Calculated properties

According to DFT (PBEsol), Ge-doped layered hexagonal GaN with charge-compensating cation vacancies (Ge on 12.5%, vacancies on 4.17% of cation sites), layers held flat (stress-free, one quasi-random Ga40Ge6N48 cell) (remark: not checked against measurements) has an a of 3.296 Å and a unit-cell dimension along the c axis of 4.709 Å.
According to r2SCAN meta-GGA, LuCd2 in P6/mmm, no. 191 (remark: the lattice has imaginary phonons at 295 K in one or more functionals) has a lattice constant a of 4.8725 Å and a length of lattice vector c of 3.3672 Å.
At the r2SCAN+rVV10 level, sphalerite-type AlN with Mg and Sn occupying 12.5% and 12.5% of the cation sublattice, respectively (stress-free, one quasi-random Al36Mg6Sn6N48 cell) (remark: not checked against measurements) shows an a of 4.472 Å.
At the r2SCAN meta-GGA level, barium-doped ZrO2 in the polar Pca2_1 phase, Ba on 3.12% of cation sites with compensating V_O on 1.56% of O sites ((001) film at +2% biaxial strain, one quasi-random Zr31BaO63 cell) (remark: not checked against measurements) shows an a of 5.414 Å, a lattice parameter b of 5.176 Å and a unit-cell dimension along the c axis of 5.071 Å.
At the DFT-LDA level, rutile-type TiO2 ((101) film clamped to the lattice of WO2, space group P1, the ideal rutile cell's axes) (remark: not checked against measurements) shows a lattice constant a of 4.620 Å, a b of 4.860 Å, a length of lattice vector c of 2.886 Å, a volume per formula unit of 32.34 Å3 and a maximum deviation of the cell angles from 90° of 3.3 degrees.
At the DFT-LDA level, anatase TiO2 co-doped with 2 Sc and 1 Mo on Ti sites per 16 formula units (lowest arrangement found, stress-free, space group P-4m2, the ideal anatase cell's axes a ≤ b) (remark: not checked against measurements) shows a lattice constant a of 3.764 Å, a b of 3.764 Å, a length of lattice vector c of 9.599 Å and a volume per formula unit of 33.99 Å3.
According to RPBE, rock salt zirconium carbide in Fm-3m, no. 225 has a lattice constant a of 4.733 Å. Experimentally, it has a = 4.693 Å.
At the r2SCAN+rVV10 level, rock-salt MgO with 2 Be for Mg in 16 formula units (one quasi-random cell, (111) film at -1% biaxial strain, space group P1, pseudocubic axes a ≤ b ≤ c) (remark: not checked against measurements) shows a lattice constant a of 4.140 Å, a b of 4.141 Å, a length of lattice vector c of 4.152 Å, a volume per formula unit of 17.79 Å3 and a maximum deviation of the cell angles from 90° of 0.5 degrees.
According to r2SCAN+rVV10, KNbO3 perovskite ((001) film at +1% biaxial strain, space group Amm2, pseudocubic axes a ≤ b) (remark: not checked against measurements) has a lattice constant a of 4.047 Å, a b of 4.047 Å, a length of lattice vector c of 3.955 Å, a volume per formula unit of 64.77 Å3 and an average bond angle at the anions bridging octahedra of 171.3 degrees.
According to r2SCAN meta-GGA, BaNi2Al9 in P6/mmm has a lattice constant a of 7.911 Å and a length of lattice vector c of 3.953 Å. When BaNi2Al9 (P6/mmm) is measured, a = 7.93, c = 3.96 Å (single crystal, X-ray diffraction).
According to r2SCAN+rVV10, zinc blende AlN with Mg on 33.3% of the cation sites and V on 16.7% of the cation sites (stress-free, one quasi-random Al24Mg16V8N48 cell) (remark: not checked against measurements) has an a of 4.486 Å.
According to DFT-LDA, polar orthorhombic (Pca21) ZrO2 with La on 12.5% of the cation sites and compensating vacancies on 3.12% of the O sites ((001) film at +2% biaxial strain, one quasi-random Zr28La4O62 cell) (remark: not checked against measurements; the polar phase is strongly distorted) has an a of 5.308 Å, a lattice parameter b of 5.195 Å and a unit-cell dimension along the c axis of 5.073 Å.
According to DFT (PBEsol), polar orthorhombic (Pca21) HfO2 with Ga on 12.5% of the cation sites and Nb on 12.5% of the cation sites (stress-free, one quasi-random Hf24Ga4Nb4O64 cell) (remark: not checked against measurements) has an a of 5.251 Å, a lattice parameter b of 4.964 Å and a unit-cell dimension along the c axis of 5.010 Å.
According to DFT-LDA, Sc-substituted GaN in the layered hexagonal phase, kept flat, with Sc at 41.7% cation-site occupancy (stress-free, one quasi-random Ga28Sc20N48 cell) has an a of 3.459 Å and a unit-cell dimension along the c axis of 4.457 Å.
According to r2SCAN meta-GGA, zincblende Al0.67Sc0.33N with 4.17% La cation substitution (stress-free, one quasi-random Al30Sc16La2N48 cell) (remark: not checked against measurements) has an a of 4.586 Å.
At the r2SCAN meta-GGA level, L21 Au2ScAl shows a lattice constant a of 6.549 Å. Experiment gives it a = 6.526 Å (polycrystal, powder X-ray diffraction).